r²SCAN predicts that Ba2ZnS3 (Pnma) has a calculated band gap of 2.37 eV. In the lab, it shows a band gap of 3.18 eV (powder, optical absorption spectrum).
HSE06 predicts that calcite-type indium(III) borate (R-3c) has a calculated band gap of 4.70 eV. In the lab, it shows a band gap of 5.3 eV (calcite type, powder).
r²SCAN+rVV10 predicts that CoNb<sub>2</sub>O<sub>6</sub> (cobalt(II) niobate) (P4<sub>2</sub>/mnm) has a calculated band gap of 1.47 eV.
HSE06 gives Co1 F40 Ga8 Sn7 (C2) a calculated band gap of 4.31 eV.
HSE06 gives Cd15ZnO16 (Im-3m) a calculated band gap of 0.89 eV.
HSE06 gives In1 Se3 (P1) a calculated band gap of 1.45 eV.
r²SCANh gives Mn1 O6 Si2 Zn1 (P2<sub>1</sub>/c) a calculated band gap of 3.92 eV.
evGW0 gives LiNbO3-type zinc tin trioxide a calculated band gap of 3.84 eV. Measurements on it find a band gap of 3.4 eV.
HSE06 predicts that Hf2 N2 Ti1 (C2/m) has a calculated band gap of 0.00 eV.
HSE06 gives Cd1 Cs1 Sm1 Te3 (Cmcm) (remark: 4f levels left out) a calculated band gap of 2.16 eV.
HSE06 gives Cu3 Li1 Te4 Ti1 (P-43m) a calculated band gap of 1.76 eV. Experimentally, it has a band gap of 1.34 eV (powder, diffuse reflectance).
HSE06 gives beta-diarsenic tritelluride a calculated band gap of 0.52 eV. When As2Te3 (amorphous) is measured, the optical gap is 0.83 eV (298 K, from (αħω)^1/2 extrapolation).